Simulation summary

1. monoclinic copper difluoride, -4.5% uniaxial deformation along [001], cell otherwise fixed: PBE (remark: not the ground state) magnetic moment per atom 0.33 μB/atom
2. MnN (I-4m2): PBE magnetic moment per atom 0.00 μB/atom
3. hcp Co (P63/mmc): LDA magnetic moment per atom 1.52 μB/atom; vs measured: saturation moment per atom 1.7 μB (0 K)
4. Ag2MnO2F (No. 164): PBE+U magnetic moment per atom 0.66 μB/atom
5. InVTe4 (P2/m), +2.25% biaxial strain in the (001) plane: PBE+D3(BJ) magnetic moment per atom 0.14 μB/atom
6. CaMgV2P4 (P4/mmm): PBE magnetic moment per atom 0.24 μB/atom
7. MnVO4 (No. 31), strained +6.75% in shear between [100] and [001]: PBE+U magnetic moment per atom 0.67 μB/atom
8. GdB5C (No. 99): PBE magnetic moment per atom 0.94 μB/atom
9. Mn2NH (No. 166): r²SCAN magnetic moment per atom 1.43 μB/atom
10. CeGdCuO4 (Cmcm): PBEsol magnetic moment per atom 1.07 μB/atom
11. ZrVSe2Te2 (No. 6), strained +2.25% in shear between [010] and [001]: PBE+D3(BJ) magnetic moment per atom 0.21 μB/atom
12. Co2FeCd (No. 123): PBEsol magnetic moment per atom 1.29 μB/atom
13. CoAl (cobalt monoaluminide) (No. 166): RPBE magnetic moment per atom 0.38 μB/atom
14. Co6Cu (No. 166): PBEsol magnetic moment per atom 1.36 μB/atom
15. B20 manganese silicide (No. 198), +0.5% equibiaxial strain in (001): PBEsol magnetic moment per atom 0.49 μB/atom; vs measured: unstrained MnSi (cubic B20, P213): saturation moment per atom 0.2 μB (single crystal, SQUID magnetometry)
16. CeB3C3 (R3m): r²SCAN magnetic moment per atom 0.12 μB/atom
17. EuZnSe2 (No. 166): PBE magnetic moment per atom 1.74 μB/atom
18. VCr2N3 (No. 155), constrained to the VW2N3 lattice: TPSS magnetic moment per atom 0.29 μB/atom
19. NiO (Cmcm): PBEsol magnetic moment per atom 0.00 μB/atom
20. MoP (molybdenum monophosphide) (No. 216): WC magnetic moment per atom 0.38 μB/atom
21. BiMnS3 (No. 12), +2.25% equibiaxial strain in (010): rev-vdW-DF2 magnetic moment per atom 0.00 μB/atom
22. VPtNi2Si4 (Pm): revTPSS magnetic moment per atom 0.11 μB/atom
23. Ti2NbVSe8 (No. 47): PBE magnetic moment per atom 0.11 μB/atom
24. MnFeCo3Ni3 (No. 115), +2% equibiaxial strain in (001): revTPSS magnetic moment per atom 1.58 μB/atom
25. Fe2Co2Pd (No. 160): r²SCAN (remark: doubtful: two programs disagree under PBEsol) magnetic moment per atom 2.01 μB/atom
26. CsGeVO4 (Pnma): r²SCAN magnetic moment per atom 0.29 μB/atom
27. Fe2SnSi (No. 187), P = 9 GPa: PBE magnetic moment per atom 0.54 μB/atom
28. Ce2SbO2 (No. 139): PBE magnetic moment per atom 0.19 μB/atom
29. MnO2 (manganese(IV) oxide) (No. 102): LAK magnetic moment per atom 0.00 μB/atom
30. Ba2MnMoO6 (No. 225), +1.5% equibiaxial strain in (001): PBEsol magnetic moment per atom 0.36 μB/atom
31. NaLaFeTaO6 (No. 216): PBE magnetic moment per atom 0.48 μB/atom
32. CoNiAl2 (P2/m), -0.75% biaxial strain in the (010) plane: PBEsol magnetic moment per atom 0.15 μB/atom